First-principles data

Crystal & Symmetry & System & Functional & Result & measured \\
\hline
BiNiTe & Pmn2$_{1}$ & - & r2SCAN & lattice parameter a 3.999 Å; lattice parameter b 5.425 Å; length of lattice vector c 6.454 Å; theoretical density 9.376 g/cm³; mean nearest-neighbor separation 2.610 Å & - \\
Ga$_{4}$HgP$_{4}$Te & R3m & - & r2SCAN & lattice parameter a 3.944 Å; length of lattice vector c 50.36 Å; theoretical density 5.367 g/cm³; mean nearest-neighbor separation 2.406 Å; shortest Ga–neighbor distance in the first coordination shell 2.368 Å; maximum distance from Ga to its first-shell neighbors 2.614 Å & - \\
BCl3 & P63/m & at 4 GPa & HSE06+D3 & lattice parameter a 5.686 Å; length of lattice vector c 5.929 Å; theoretical density 2.344 g/cm³; mean nearest-neighbor separation 1.723 Å; shortest B–neighbor distance in the first coordination shell 1.723 Å; maximum distance from B to its first-shell neighbors 1.723 Å & BCl3 (BCl3 type, P63/m) at ambient pressure: a = 6.14, c = 6.603 Å (90 K); BCl3 (hexagonal, P63) at ambient pressure: density = 1.8 g/cm³ (calculated from crystal structure) \\
Pt$_{2}$ScZn$_{3}$ & P6/mmm & - & r2SCAN & lattice parameter a 5.103 Å; length of lattice vector c 4.287 Å; theoretical density 10.84 g/cm³; mean nearest-neighbor separation 2.634 Å; shortest Sc–neighbor distance in the first coordination shell 2.946 Å; maximum distance from Sc to its first-shell neighbors 2.946 Å & - \\
Cu4Zn2Sn2Se7S & P1 & - & r2SCAN & lattice parameter a 6.594 Å; lattice parameter b 6.917 Å; length of lattice vector c 7.954 Å; theoretical density 5.525 g/cm³; mean nearest-neighbor separation 2.394 Å; shortest Zn–neighbor distance in the first coordination shell 2.371 Å & - \\
CaZrSi2O7 & C2 & - & r2SCAN & lattice parameter a 6.855 Å; lattice parameter b 8.678 Å; length of lattice vector c 4.690 Å; theoretical density 3.638 g/cm³; mean nearest-neighbor separation 1.725 Å; angle β between the conventional lattice vectors a and c 101.5 deg & a = 6.852 Å (single crystal, single-crystal X-ray diffraction, on the paper's own axes), density = 3.63 g/cm³ (gittinsite) \\
AgTiZr$_{2}$ & Cmmm & - & r2SCAN & lattice parameter a 4.382 Å; lattice parameter b 4.393 Å; length of lattice vector c 8.342 Å; theoretical density 6.992 g/cm³; mean nearest-neighbor separation 3.012 Å; average nearest-neighbor distance around Ti (CN = 12) 3.035 Å & - \\
HfSe$_{4}$Te & C2/m & - & r2SCAN+D3(BJ) & lattice parameter a 13.99 Å; lattice parameter b 3.831 Å; length of lattice vector c 6.793 Å; theoretical density 6.452 g/cm³; mean nearest-neighbor separation 2.701 Å; average nearest-neighbor distance around Se (CN = 3) 2.734 Å & - \\
AgAsIn$_{2}$S$_{2}$ & I$\bar{4}$m2 & at 2 GPa & HSE06 & lattice parameter a 4.130 Å; length of lattice vector c 17.73 Å; theoretical density 5.232 g/cm³; mean nearest-neighbor separation 2.517 Å; shortest S–neighbor distance in the first coordination shell 2.494 Å; maximum distance from S to its first-shell neighbors 2.543 Å & - \\
C$_{5}$Mo$_{4}$SiW$_{2}$ & P3m1 & - & r2SCAN & lattice parameter a 2.929 Å; length of lattice vector c 17.87 Å; theoretical density 10.50 g/cm³; mean nearest-neighbor separation 2.221 Å & - \\
GdKTe$_{2}$ & R$\bar{3}$m & [0001] axis strained uniaxially by +1.6% & PBEsol & lattice parameter a 4.444 Å; length of lattice vector c 24.66 Å; theoretical density 5.334 g/cm³; mean nearest-neighbor separation 3.195 Å; shortest Te–neighbor distance in the first coordination shell 3.094 Å; maximum distance from Te to its first-shell neighbors 3.500 Å & unstrained GdKTe2 (R-3m): a = 4.497, c = 24.433 Å (diffraction) \\
Ta2NbAsP2 & Amm2 & -3% uniaxial strain along [001] & r2SCAN & lattice parameter a 3.383 Å; lattice parameter b 10.16 Å; length of lattice vector c 5.639 Å; theoretical density 10.14 g/cm³; mean nearest-neighbor separation 2.538 Å; shortest P–neighbor distance in the first coordination shell 2.522 Å & - \\
Al$_{5}$N$_{6}$Sc & P$\bar{4}$m2 & (110)-plane biaxial strain: +0.8% & r2SCAN & lattice parameter a 3.141 Å; length of lattice vector c 13.52 Å; theoretical density 3.286 g/cm³; mean nearest-neighbor separation 1.920 Å; shortest Al–neighbor distance in the first coordination shell 1.905 Å; maximum distance from Al to its first-shell neighbors 1.909 Å & - \\
EuAgSeF & P4/nmm & +2% uniaxial strain along [110] & PBEsol & lattice parameter a 4.097 Å; length of lattice vector c 9.013 Å; theoretical density 7.858 g/cm³; mean nearest-neighbor separation 2.620 Å; shortest Se–neighbor distance in the first coordination shell 2.755 Å; maximum distance from Se to its first-shell neighbors 2.755 Å & unstrained EuAgSeF (P4/nmm): a = 4.154 Å (powder, Rietveld refinement) \\
CoIrNbRu & Pmmm & at 3 GPa & r2SCAN & lattice parameter a 3.751 Å; lattice parameter b 3.779 Å; length of lattice vector c 3.841 Å; theoretical density 13.57 g/cm³; mean nearest-neighbor separation 2.663 Å; shortest Ru–neighbor distance in the first coordination shell 2.663 Å & - \\
AlAsGa$_{3}$Sb$_{3}$ & Pmm2 & - & r2SCAN & lattice parameter a 4.258 Å; lattice parameter b 8.525 Å; length of lattice vector c 6.017 Å; theoretical density 5.142 g/cm³; mean nearest-neighbor separation 2.563 Å & - \\